Crystal  Symmetry  measured  Method  Remark  Result
NiTi(OH)6  R3  -  r2SCAN+U+rVV10  -  site magnetic moment (max.) 1.71 Bohr magnetons; saturation magnetisation μ_0M_s 0.00 T; energetic preference for ferromagnetism over the lowest-lying alternative ordering -2 meV per magnetic atom
MnMo$_2$I$_8$ (manganese molybdenum iodide)  C2/m  -  r2SCAN+U+rVV10  the magnetic order is undecided  site magnetic moment (max.) 4.49 Bohr magnetons; saturation magnetisation μ_0M_s 0.00 T; energetic preference for ferromagnetism over the lowest-lying alternative ordering -80 meV per magnetic atom
TlFeCl$_4$ (thallium iron chloride)  Ama2  -  DFT-PBE  -  site magnetic moment (max.) 3.62 Bohr magnetons; saturation magnetisation μ_0M_s 0.00 T; energetic preference for ferromagnetism over the lowest-lying alternative ordering -5 meV per magnetic atom
Na5Cu2Ni3O10  C2/m  -  r2SCAN+U  the magnetic order is undecided  site magnetic moment (max.) 0.98 Bohr magnetons; saturation magnetisation μ_0M_s 0.06 T; energetic preference for ferromagnetism over the lowest-lying alternative ordering -3.7 meV per magnetic atom
Ba2VCl6  Fm-3m  -  DFT-PBE  -  site magnetic moment (max.) 2.31 Bohr magnetons; saturation magnetisation μ_0M_s 0.00 T; energetic preference for ferromagnetism over the lowest-lying alternative ordering -8 meV per magnetic atom
Na2AgFeCl6  P21/c  -  r2SCAN+U+rVV10  -  site magnetic moment (max.) 4.03 Bohr magnetons; saturation magnetisation μ_0M_s 0.00 T; energetic preference for ferromagnetism over the lowest-lying alternative ordering -15 meV per magnetic atom
V$_7$O$_{12}$ (vanadium oxide)  P$\bar{1}$  -  r2SCAN+U  -  site magnetic moment (max.) 1.48 Bohr magnetons; saturation magnetisation μ_0M_s 0.67 T; energetic preference for ferromagnetism over the lowest-lying alternative ordering 24.8 meV per magnetic atom
CoAl$_2$CrO$_6$ (cobalt aluminum chromium oxide)  Cm  -  DFT-PBE  -  site magnetic moment (max.) 2.33 Bohr magnetons; saturation magnetisation μ_0M_s 0.00 T; energetic preference for ferromagnetism over the lowest-lying alternative ordering -20 meV per magnetic atom
RaNiMn$_2$O$_6$ (radium nickel manganese oxide)  Cmcm  -  DFT-r2SCAN  the magnetic order is undecided  site magnetic moment (max.) 2.53 Bohr magnetons; saturation magnetisation μ_0M_s 0.34 T; energetic preference for ferromagnetism over the lowest-lying alternative ordering -30 meV per magnetic atom
MgMnO(BO$_3$)  P2$_1$/c  -  r2SCAN+U+rVV10  -  site magnetic moment (max.) 3.32 Bohr magnetons; saturation magnetisation μ_0M_s 0.00 T; energetic preference for ferromagnetism over the lowest-lying alternative ordering -35 meV per magnetic atom
LiMg$_2$MnO$_4$ (lithium magnesium manganese oxide)  P4/mmm  -  r2SCAN+U  -  site magnetic moment (max.) 3.62 Bohr magnetons; saturation magnetisation μ_0M_s 0.65 T; abs(P(E$_F$)) 100 %; energetic preference for ferromagnetism over the lowest-lying alternative ordering 60.2 meV per magnetic atom
Li$_2$O$_3$(O$_2$)  Cm  -  DFT-r2SCAN  the magnetic order is undecided  site magnetic moment (max.) 0.43 Bohr magnetons; saturation magnetisation μ_0M_s 0.34 T; abs(P(E$_F$)) 100 %; energetic preference for ferromagnetism over the lowest-lying alternative ordering 2 meV per magnetic atom
UPTe  I4/mmm  ordered moment = 1.44 μB (for U, 4.2 K, neutron powder diffraction), saturation moment per atom = 0.4567 μB (5 K, spontaneous moment from easy-axis magnetisation)  r2SCAN+rVV10  -  site magnetic moment (max.) 2.06 Bohr magnetons; saturation magnetisation μ_0M_s 0.00 T; abs(P(E$_F$)) 0.0 %; energetic preference for ferromagnetism over the lowest-lying alternative ordering -45 meV per magnetic atom
ScCoP (scandium cobalt phosphide)  Pnma  -  DFT-r2SCAN  -  site magnetic moment (max.) 0.99 Bohr magnetons; saturation magnetisation μ_0M_s 0.25 T; abs(P(E$_F$)) 13 %; energetic preference for ferromagnetism over the lowest-lying alternative ordering 29 meV per magnetic atom
Ca$_2$PtRhO$_6$ (calcium platinum rhodium oxide)  P2$_1$/c  -  DFT-r2SCAN  -  site magnetic moment (max.) 0.47 Bohr magnetons; saturation magnetisation μ_0M_s 0.00 T; energetic preference for ferromagnetism over the lowest-lying alternative ordering -8.5 meV per magnetic atom
Cs$_2$Co$_2$O$_5$ (cesium cobalt oxide)  P6$_3$  -  DFT-r2SCAN  -  site magnetic moment (max.) 2.65 Bohr magnetons; saturation magnetisation μ_0M_s 0.00 T
Li$_3$MnScO$_5$ (lithium manganese scandium oxide)  C2/m  -  DFT-r2SCAN  -  site magnetic moment (max.) 2.52 Bohr magnetons; saturation magnetisation μ_0M_s 0.00 T; energetic preference for ferromagnetism over the lowest-lying alternative ordering -1 meV per magnetic atom
Ce$_2$W$_9$O$_{27}$ (cerium tungsten oxide)  P2/m  -  DFT-r2SCAN  the magnetic order is undecided  site magnetic moment (max.) 0.91 Bohr magnetons; saturation magnetisation μ_0M_s 0.03 T; abs(P(E$_F$)) 3 %; energetic preference for ferromagnetism over the lowest-lying alternative ordering 1.1 meV per magnetic atom
Cu$_2$RhO$_3$ (copper rhodium oxide)  C2/m  -  DFT-r2SCAN  the magnetic order is undecided  site magnetic moment (max.) 0.83 Bohr magnetons; saturation magnetisation μ_0M_s 0.17 T; abs(P(E$_F$)) 77 %; energetic preference for ferromagnetism over the lowest-lying alternative ordering -1 meV per magnetic atom
Cs$_3$CuNiO$_5$ (cesium copper nickel oxide)  C2/m  -  DFT-r2SCAN  -  site magnetic moment (max.) 0.93 Bohr magnetons; saturation magnetisation μ_0M_s 0.00 T; energetic preference for ferromagnetism over the lowest-lying alternative ordering -1 meV per magnetic atom
Mn$_2$FeCl$_6$ (manganese iron chloride)  Pnnm  -  r2SCAN+U  -  site magnetic moment (max.) 4.49 Bohr magnetons; saturation magnetisation μ_0M_s 0.00 T; energetic preference for ferromagnetism over the lowest-lying alternative ordering -31 meV per magnetic atom
NaRuWO$_6$ (sodium ruthenium tungsten oxide)  F$\bar{4}$3m  -  DFT-r2SCAN  -  site magnetic moment (max.) 1.10 Bohr magnetons; saturation magnetisation μ_0M_s 0.00 T; abs(P(E$_F$)) 0.0 %; energetic preference for ferromagnetism over the lowest-lying alternative ordering -172 meV per magnetic atom
Na2CrSe2  Immm  -  r2SCAN+rVV10  -  site magnetic moment (max.) 3.46 Bohr magnetons; saturation magnetisation μ_0M_s 0.00 T; energetic preference for ferromagnetism over the lowest-lying alternative ordering -14 meV per magnetic atom
KCoFeO4  I-4  -  DFT-r2SCAN  -  site magnetic moment (max.) 3.25 Bohr magnetons; saturation magnetisation μ_0M_s 0.00 T; energetic preference for ferromagnetism over the lowest-lying alternative ordering -639 meV per magnetic atom
CoMo$_4$O$_6$(OH)$_2$  C2  -  r2SCAN+U  -  site magnetic moment (max.) 2.53 Bohr magnetons; saturation magnetisation μ_0M_s 0.00 T; energetic preference for ferromagnetism over the lowest-lying alternative ordering -162 meV per magnetic atom
AgHg(SeO4)2  P-1  -  DFT-r2SCAN  -  site magnetic moment (max.) 0.44 Bohr magnetons; saturation magnetisation μ_0M_s 0.00 T; energetic preference for ferromagnetism over the lowest-lying alternative ordering -55.1 meV per magnetic atom
LiFeS$_2$ (lithium iron sulfide)  Cm  -  DFT-r2SCAN  -  site magnetic moment (max.) 3.45 Bohr magnetons; saturation magnetisation μ_0M_s 0.00 T; energetic preference for ferromagnetism over the lowest-lying alternative ordering -415 meV per magnetic atom
Ba$_2$PdTeO$_6$  Fm$\bar{3}$m  -  DFT-HSE06  -  site magnetic moment (max.) 1.34 Bohr magnetons; saturation magnetisation μ_0M_s 0.00 T
Co3InN  Pm-3m  -  DFT-r2SCAN  -  site magnetic moment (max.) 1.09 Bohr magnetons; saturation magnetisation μ_0M_s 0.69 T; abs(P(E$_F$)) 51 %; energetic preference for ferromagnetism over the lowest-lying alternative ordering 82 meV per magnetic atom
CrTiO$_3$F  Cc  -  DFT-PBE  -  site magnetic moment (max.) 2.28 Bohr magnetons; saturation magnetisation μ_0M_s 0.00 T; energetic preference for ferromagnetism over the lowest-lying alternative ordering -4 meV per magnetic atom
potassium ferrite  I$\bar{4}$2d  KFeO2 (Pbca): ordered moment = 3.91 μB (for Fe, neutron powder diffraction)  DFT-r2SCAN  -  site magnetic moment (max.) 3.50 Bohr magnetons; saturation magnetisation μ_0M_s 0.00 T; energetic preference for ferromagnetism over the lowest-lying alternative ordering -441 meV per magnetic atom
NiIrO$_4$ (nickel iridium oxide)  I4$_1$md  -  r2SCAN+U  -  site magnetic moment (max.) 1.37 Bohr magnetons; saturation magnetisation μ_0M_s 0.20 T; abs(P(E$_F$)) 35 %; energetic preference for ferromagnetism over the lowest-lying alternative ordering 65.4 meV per magnetic atom